Task: estimate the DFT-r2SCAN result for Pd8AuGe2 (C2/m) (+1.5% biaxial strain in the (001) plane).
Answer: longest Ge bond length in the first coordination shell 2.723 angstrom and ε$_{zz}$ (z normal to the (001) plane) -1.617 %

Q: What does HISS give for rhombohedral Ti$_{5}$C$_{4}$O (R-3m, no. 166)?
A: The volume is 9.9 Å^3/atom.

Task: estimate the PET-OMat-S (machine-learned potential) result for Au5Pd (P4/mmm).
Answer: c$_{44}$ 29.02 GPa, Poisson's ratio (Voigt–Reuss–Hill average) 0.444, longitudinal wave speed c$_{L}$ in a polycrystal 3.062 km/s, aggregate shear-wave velocity V$_{S}$ 0.970 km/s and Debye temperature from elastic constants 126.7 K

Q: What does DFT-PBEsol give for orthorhombic LiCN (Pnma, no. 62)?
A: The computed minimum direct band gap is 5.482 eV.

Task: estimate the DFT-r2SCAN result for orthorhombic Ni$_{3}$AgCuGa$_{3}$ (Pmm2, no. 25) (at 4 GPa).
Answer: volume 12.7 Å^3/atom

Task: estimate the DFT-PBEsol result for hexagonal TlCoCl$_{3}$ (P6$_{3}$/mmc, no. 194) (parallel (FM) spin order).
Answer: lattice parameter a 6.768 angstrom, c-axis lattice parameter 5.679 angstrom, density 5.450 g/cm³ and mean nearest-neighbour (NN) spacing 2.576 angstrom
Experimentally, TlCoCl3 (P63/mmc) has a = 6.907, c = 5.981 Å (X-ray powder photographs).

Task: estimate the DFT-HSE06 result for monoclinic AgZn$_{2}$GaS$_{2}$Se$_{2}$ (Cm, no. 8).
Answer: computed minimum direct band gap 1.434 eV

Task: estimate the HSEsol result for tetragonal Lu$_{2}$ScO$_{2}$ (I4/mmm, no. 139).
Answer: volume 21.4 Å^3/atom

Task: estimate the PET-OMat-S (machine-learned potential) result for rhombohedral Sc$_{3}$Ag$_{3}$VSe$_{8}$ (R-3m, no. 166).
Answer: E$_{f}$ -0.93 eV atom⁻¹

Q: What does DFT-r2SCAN give for tetragonal CaCu$_{2}$GeS$_{4}$ (I-42m, no. 121)?
A: The computed bandgap is 1.61 eV.

Task: estimate the DFT-PBEsol result for cubic ZrS (F-43m, no. 216).
Answer: volume 23.0 Å^3/atom
In experiments on ZrS (P4/nmm), the volume is 19.88 Å³/atom (diffraction).

Task: estimate the DFT-PBEsol result for CaZrO3 (Amm2).
Answer: optical transition energy (median) 7.620 eV

Task: estimate the TM result for rhombohedral GaCoF$_{6}$ (R-3, no. 148).
Answer: total magnetic moment per atom 0.50 μB/atom

Q: What does DFT-r2SCAN give for KLiMoO4 (I-4)?
A: The electron band mass is 3.18 mₑ.

Task: estimate the GAM result for monoclinic CsBe$_{2}$I$_{5}$ (C2, no. 5).
Answer: Debye temperature from elastic constants 108.7 K

Q: What does DFT-r2SCAN give for ZrNb2VN4 (P2/m) (spins ferromagnetic)?
A: The volume is 10.8 Å^3/atom.

Task: estimate the SOGGA result for orthorhombic Mg$_{2}$Cd$_{5}$O$_{7}$ (Imm2, no. 44) (remark: doubtful: it includes the strain energy of another functional's geometry).
Answer: E$_{f}$ -1.42 eV atom⁻¹

Q: What does DFT-PBEsol give for tetragonal InSe (I4/mmm, no. 139) (biaxially strained by -2% in the (110) plane)?
A: The volume is 23.6 Å^3/atom.

Task: estimate the DFT-r2SCAN result for Fe3Ni (Immm) (at 8 GPa).
Answer: total magnetic moment per atom 2.22 μB/atom

Task: estimate the MS-B86bl result for tetragonal W$_{5}$Si$_{3}$ (I4/mcm, no. 140) (biaxially strained by -0.8% in the (110) plane).
Answer: average DOS within approximately ±0.4 eV of the Fermi level 0.545 states/eV per atom

Task: estimate the DFT-r2SCAN result for monoclinic YScTl$_{2}$Te$_{4}$ (P2/m, no. 10).
Answer: E$_{f}$ -1.18 eV atom⁻¹

Task: estimate the DFT-HSE06 result for RbBrCl2 (R-3m) (-2% biaxial strain in the (0001) plane).
Answer: computed bandgap 3.77 eV

Q: What does DFT-PBEsol give for CoW (Pm-3m) (on the lattice of CoFe)?
A: The computed bandgap is 0.00 eV.

Q: What does BLYP give for trigonal ordered V$_{3}$Te$_{0.5}$Se$_{0.5}$ (P3, no. 143)?
A: The average DOS within approximately ±0.4 eV of the Fermi level is 0.664 states/eV per atom.